Computed values

crystal  space group  case  method  remark  result  observed
Hg₂Zn₂Se₂TeS  R3m, rhombohedral  -  Stillinger-Weber (force field)  -  stiffness matrix element C44 22.18 GPa; maximum zone-centre vibrational frequency of the computational cell 404.2 cm-1; isotropic Poisson ratio (VRH) 0.332; longitudinal wave velocity of the polycrystalline aggregate 3.845 km s⁻¹; speed of sound (shear waves, polycrystal) 1.928 km s⁻¹; Debye temperature ΘD from the average sound velocity 217.6 K  -
TaW(010)  Cmmm, orthorhombic  11.5 Å slab  DFT-PBE  -  work function 4.78 eV  -
CrCo2Al  Fm-3m  -  WC  doubtful: it includes the strain energy of another functional's geometry  enthalpy of formation -0.23 eV per atom  -
Mg₂HgZnTe₄  R3m, rhombohedral  -  PET-MAD-S 1.6 (machine-learned potential)  without LO-TO splitting  top zone-centre optical mode 294 cm-1  -
In2GaAlO6  P-6m2  Pb substituting for In, 1 in 6  DFT-PBE  doubtful: the moment doesn't fit the electron count, so bands are partly filled on this k-mesh  net spin magnetic moment per cell 0.893 μ_B; highest spin magnetic moment among all atomic sites 0.218 μ_B  -
CuAl₆  C2/m, monoclinic  -  DFT-PBEsol  -  N(E) within ~0.4 eV of EF 0.396 states/eV per atom  -
LiAlSi2O6  C2/c  -  SevenNet-0 (machine-learned potential)  -  average volume per atom 10.1 A^3/atom  volume = 9.74 Å³/atom (diffraction)
IGZO  R3m, rhombohedral  neutral Ga(In) center, supercell of 28 atoms  DFT-PBEsol  -  mean radial shift ⟨Δr⟩ of the defect's first neighbours (negative if inward) -0.124 Å; maximum change in position of a host atom 0.127 Å  -
hcp Al  P63/mmc  (10-10) surface, 14.8 Å film  DFT-PBE  doubtful  N(E) within ~0.2 eV of EF 0.462 states/eV per atom  -
CdHg₂Te₃  -  film with its surfaces parallel to the (010) planes, ~14 Å thick ({110} of the parent cubic lattice), outermost Te replaced by Se  RPBE  -  VBM depth below vacuum 5.09 eV  -
Nb₆InSn  Pm3̄, cubic  neutral In(Sn) center, supercell of 32 atoms  DFT-PBEsol  -  mean radial shift ⟨Δr⟩ of the defect's first neighbours (negative if inward) 0.012 Å; maximum change in position of a host atom 0.013 Å  -
TaMoN(100)  P4/nmm, tetragonal  7.7 Å slab  DFT (r2SCAN)  doubtful: it includes the strain energy of another functional's geometry  E_surf 3.40 J m-2  -
TiS  P63/mmc  (10-10) surface, 8.3 Å film  DFT (r2SCAN)  -  N(E) within ~0.2 eV of EF 1.089 states/eV per atom  -
TiCuAl₄(100)  P4/nmm, tetragonal  6.1 Å slab  DFT-PBE  -  theoretical Eg 0.00 eV  -
cadmium selenide  Cmc2₁, orthorhombic  neutral Cdᵢ center, biaxially strained by -0.8% in the (112̄0) plane, cell of 32 atoms  HSE06@PBE  -  theoretical energy separation between the highest filled and lowest empty states 0.614 eV  -
pyrite copper ditelluride  -  -  optB88-vdW  -  N(E) within ~0.4 eV of EF 0.621 states/eV per atom  -